Computed values

formula, space group, system, experiment, method, remark, result
cubic ordered Sn0.5Ge0.5 (110), F-43m, 11.0 Å film with H-terminated surfaces, -, DFT-LDA, doubtful: it includes the strain energy of another functional's geometry, excess energy per unit surface area vs. the bulk and free H2 molecules 0.374 J m-2
WMoS4, Cm, "sheet, 1 layer", -, r2SCAN+rVV10, -, VBM depth below vacuum 6.03 eV
YSc2N3, -, "(110)-oriented film, film thickness ~9 Å, {100}-oriented with respect to the parent cubic axes, Al in place of the outermost Y", -, r2SCAN+D3(BJ)-ATM, -, electron affinity χ 3.42 eV
tetragonal Ti2PdZn (110), P4mm, thickness t = 4.5 Å, -, DFT (PBE), -, mean nearest-neighbour distance 2.594 angstrom; geometric slab thickness excluding atomic radii 2.925 angstrom; minimum nearest-neighbour distance 2.526 angstrom
monoclinic MgZn2CdO4, Pm, -, -, SCAN, -, mean atomic volume 13.4 A^3/atom
L12 TaCo3, Pm-3m, "(111) surface, 8.3 Å film", -, MACE-MPA-0 (machine-learned potential), -, surface energy σ 2.53 J m-2
triclinic MnS2, P-1, "isolated sheet, 2 monolayers", -, DFT (PBE), doubtful, electron affinity χ 5.04 eV
tetragonal Ta2N (110), I4_1/amd, thickness t = 7.7 Å, -, DFT (PBEsol), -, mean nearest-neighbour distance 2.057 angstrom; geometric slab thickness excluding atomic radii 6.213 angstrom; minimum nearest-neighbour distance 1.939 angstrom
rhombohedral KBr, R-3m, "substitutional Ba on the K site, biaxial ε∥ = -2.4% on (111), 6.25% Ba", -, DFT (PBE), -, a-axis lattice constant 4.611 angstrom; c 12.13 angstrom; average nearest-neighbor distance at the 6-coordinate dopant site 3.290 angstrom; relative change in mean atomic volume 2.180 %
orthorhombic TiTaAl2, Cmmm, "substitutional Hf on the Ta site, 1 of 9 replaced", -, DFT (PBEsol), -, a-axis lattice constant 5.614 angstrom; lattice parameter b 8.172 angstrom; c 2.816 angstrom; average nearest-neighbor distance at the 12-coordinate dopant site 2.866 angstrom; relative change in mean atomic volume 0.714 %
SnGe5Si2, P3m1, "neutral Si-on-Ge antisite (site 5 of 5), 32-atom cell", -, DFT (PBE), -, average outward movement of the atoms coordinating the defect site -0.037 angstrom; largest atomic shift in the host crystal 0.046 angstrom
WSeTe, Cm, "neutral Te vacancy (site 2 of 4), 24-atom cell", -, rVV10, -, average outward movement of the atoms coordinating the defect site -0.126 angstrom; largest atomic shift in the host crystal 0.150 angstrom
rock-salt YP, Fm-3m, -, -, DFT (PBE), -, GH 60.34 GPa; modulus of elasticity (Hill average) 146.7 GPa; elastic stiffness constant C11 200.6 GPa; elastic stiffness constant C12 28.67 GPa; elastic stiffness constant C44 47.46 GPa
Au2O3, Fdd2, "(010) surface, 9.6 Å film", -, DFT (PBEsol), -, surface energy σ 1.32 J m-2
orthorhombic HfSnO4, Cmmm, -, -, DFT (PBE), -, static dielectric constant κ 17.9
cubic Hf3GeO8, P-43m, "neutral F in an interstitial position, supercell size: 24 atoms", -, DFT (PBE), -, net μ_spin per cell 0.996 μB; largest on-site spin moment 0.096 μB
chalcopyrite ZnSnP2 (110), -, thickness t = 7.9 Å, -, DFT (PBEsol), -, surface energy σ 0.79 J m-2
CaFe2P2, -, "(101)-oriented film, thickness ≈ 7 Å, Sb substituted for the outermost P", -, DFT (PBE), -, magnetization M 0.39 μ_B/atom
MgHg4Te5, F222, "In substituting for Hg (site 1 of 2), 1 in 12", -, DFT (r2SCAN), -, computed HOMO-LUMO gap 0.000 eV
tetragonal TaRe2 (110), I4/mmm, thickness t = 8.9 Å, -, DFT (PBEsol), -, computed energy gap 0.00 eV
AlCl3, C2/m, -, "formation enthalpy -704.3 kJ/mol (298.15 K, evaluated thermochemical table)", PET-MAD-S 1.6+D3(BJ) (machine-learned potential), -, formation enthalpy -1.85 eV/atom
CdI2-type SnSe2, -, "substitutional In on the Sn site, 1 of 9 replaced", -, PBEsol0, -, largest on-site spin moment 0.063 μB
tetragonal SiS2, I-42d, -, -, DFT (PBE), -, incompressibility 25 GPa
orthorhombic Ga2AlAs3 (010), Imm2, thickness t = 12.2 Å, -, DFT (PBE), -, VBM depth below vacuum 5.10 eV
cubic Mg2AgZn (110), Fm-3m, thickness t = 11.7 Å, -, DFT (PBE), -, mean nearest-neighbour distance 2.851 angstrom; geometric slab thickness excluding atomic radii 9.584 angstrom; minimum nearest-neighbour distance 2.820 angstrom
Heusler Ni2MnSb, Fm-3m, "Li substituting for Ni, 12.5% Li", -, DFT (PBE), -, electronic DOS in a window of about ±0.4 eV centered on the Fermi energy 0.531 states/eV per atom; spin polarization around the Fermi energy -8.30 %; net μ_spin per cell 16.3 μB; largest on-site spin moment 3.637 μB
tetragonal ZrO2 (100), -, thickness t = 5.4 Å, ZrO2 (phase not stated): electron affinity 2.07 eV, DFT (PBEsol), -, electron affinity χ 2.38 eV
trigonal HfTe2, P-3m1, "isolated sheet, 1-layer slab", -, PBE+D3(BJ), -, vacuum work function 4.72 eV
orthorhombic TiNbO4 (010), Cmmm, thickness t = 6.8 Å, -, DFT (PBEsol), -, mean nearest-neighbour distance 1.909 angstrom; geometric slab thickness excluding atomic radii 6.211 angstrom; minimum nearest-neighbour distance 1.857 angstrom
bcc Nb (001), -, thickness t = 6.6 Å, "Nb (Im-3m): mean surface energy 2.1 J/m² (high temperature, printed temperature unit doubtful)", revPBE, doubtful: it includes the strain energy of another functional's geometry, surface energy σ 2.45 J m-2
monoclinic Bi4SSeTe4, C2/m, "isolated sheet, 2 monolayers", -, DFT-LDA, -, electron affinity χ 4.84 eV
tetragonal HfTaC2 (110), P4/mmm, thickness t = 4.5 Å, -, DFT (PBEsol), -, mean nearest-neighbour distance 2.197 angstrom; geometric slab thickness excluding atomic radii 2.306 angstrom; minimum nearest-neighbour distance 2.139 angstrom